| crystal | space group | system | method | remark | result | lab value |
|---|---|---|---|---|---|---|
| ordered MoS1.5Se0.5 | - | free-standing 2D crystal, at the lattice parameters of Sn2S3Se | DFT-LDA | - | mean distance to the nearest neighbour 2.442 Å; height between the outermost atoms 3.195 Å; mean distance from the Mo site to its 6 nearest neighbours 2.505 Å | - |
| W2VGe3Si3 | Cm | - | DFT (PBEsol) | - | formation energy -0.3 eV per atom | - |
| ordered GeS0.25Se0.25Te0.5 | P2/m | - | optB88-vdW | doubtful | hole mass (harmonic mean over directions) 0.058 m_e | - |
| Ta2N (ditantalum nitride) | P6_3/mmc | - | rVV10 | - | density of states within about 0.2 eV of the Fermi level 0.506 states/eV per atom | - |
| ReW3S8 | P-6m2 | at 1.5 gigapascals | PBE+D3(BJ) | - | density of states within about 0.4 eV of the Fermi level 0.246 states/eV per atom | - |
| TiVS4 | P-3m1 | on the lattice of HfVS4 | PBE+D3(BJ) | - | density of states within about 0.4 eV of the Fermi level 0.471 states/eV per atom; spin polarisation near the Fermi level 57.95 %; largest spin moment on one atom 1.103 μB | - |
| In2TeSe | - | sheet, +2% biaxial strain in its plane | HSE06@PBE | - | computed band gap 1.5 eV | - |
| cubic boron phosphide | - | - | DFT-LDA | without LO-TO splitting | highest zone-center phonon 817 cm⁻¹ | highest zone-centre phonon = 794 cm⁻¹ (zinc blende, 300 K, Raman scattering) |
| NaCl-type hafnium carbide | - | - | PBE+SOC | - | density of states within about 0.2 eV of the Fermi level 0.137 states/eV per atom | - |
| MoFe | Pm-3m | - | vdW-DF-cx | - | elastic Debye temperature 350.1 K | - |
| B2NAs | C2/m | -3% biaxial strain in the (001) plane, other dimensions held | vdW-DF-C09 | - | density of states within about 0.2 eV of the Fermi level 0.111 states/eV per atom | - |
| ScBN2 | Pmn2_1 | - | DFT (PBEsol) | - | volume 9 Å³ per atom | - |
| ordered W0.5Mo0.5N | P6_3/mmc | - | DFT (PBEsol) | - | volume 10 Å³ per atom | - |
| CdZn3Se2Te2 | Pm | +2.4% biaxial strain in the (001) plane, other dimensions held | SevenNet-0 (machine-learned potential) | - | energy relative to the unstrained cell 9.598 meV/atom; mean in-plane stress, positive in tension 2.165 GPa | - |
| WAsBr | - | free-standing 2D crystal | HSE06@PBE | doubtful | ionization energy 6.1 eV | - |
| cubic BaFeO3 | Pm-3m | - | DFT (PBEsol) | - | magnetic moment 0.7 μB per atom | saturation moment per atom = 0.7 μB (cubic perovskite, powder, in a saturating field, magnetisation) |
| ZrAl2SrO6 | Imm2 | - | RPBE | - | computed smallest direct gap 3.481 eV | - |
| Sr2SbTaO6 | I4/m | - | HSE06@PBE | - | computed band gap 3.0 eV | - |
| ordered GeSe0.8Te0.2 | C2/m | at 0.5 gigapascals | TASK | - | computed band gap 0.3 eV | - |
| ZrSiS | P4/nmm | +2.4% biaxial strain in the (001) plane | DFT (PBEsol) | without LO-TO splitting | highest zone-center phonon 345 cm⁻¹ | unstrained ZrSiS (tetragonal PbFCl-type, P4/nmm): highest zone-centre phonon = 347 cm⁻¹ (single crystal, 300 K, Raman spectroscopy) |
| In2AlGaO6 | R3 | - | DFT (PBEsol) | - | formation energy -2.1 eV per atom | - |
| NiTiSi | P-62m | - | r2SCAN meta-GGA | - | volume 13 Å³ per atom | NiTiSi (Pnma): volume = 13.19 Å³/atom (diffraction) |
| wurtzite-derived zinc silicon nitride | - | +2.4% biaxial (010) strain at constant perpendicular cell length | DFT (PBEsol) | - | computed smallest direct gap 3.247 eV | - |
| GaN (gallium nitride) | P6_3/mmc | relaxed from P63/mmc | DFT-LDA | - | energy relative to the wurtzite structure 250.1 meV/atom | - |
| SmPd2Ga2 | I4/mmm | +2% biaxial strain in the (110) plane, other dimensions held | LDA (VWN) | - | density of states within about 0.2 eV of the Fermi level 2.429 states/eV per atom; spin polarisation near the Fermi level 78.58 %; largest spin moment on one atom 5.612 μB | - |
| TaInCl8 | P2 | - | r2SCAN+rVV10 | doubtful: it includes the strain energy of another functional's geometry | formation energy -1.5 eV per atom | - |
| fluorite-type CoSi2 | Fm-3m | -2% biaxial strain in the (001) plane | GFN1-xTB (tight binding) | - | energy relative to the unstrained cell 5.326 meV/atom; mean in-plane stress, positive in tension -2.907 GPa | - |
| InScYN3 | P3m1 | - | r2SCAN meta-GGA | - | formation energy -1.3 eV per atom | - |
| ordered YTa0.5Nb0.5O4 | C2 | (100) biaxial strain, ε = -2.25% | MACE-MPA-0 (machine-learned potential) | - | volume 12 Å³ per atom | - |
| ordered Hf0.25Zr0.5Ti0.25N | Pmm2 | - | DFT (PBE) | - | lattice constant a 3.130 Å; lattice constant b 5.399 Å; lattice constant c 5.413 Å; density 8.439 g/cm³; mean distance to the nearest neighbour 2.230 Å; shortest distance from Ti to its first shell of neighbours 2.207 Å | - |
| BN (boron nitride) | - | free-standing 2D crystal, ε_biax = +3% in plane | rev-vdW-DF2 | - | lowest optical phonon at the zone centre (negative if imaginary) 808.6 cm⁻¹ | - |
| HfZrCN | Cm | -0.8% uniaxial strain along [100] | PET-OMAD-S (machine-learned potential) | - | energy relative to the unstrained cell 0.807 meV/atom; uniaxial stress, positive in tension -2.690 GPa | - |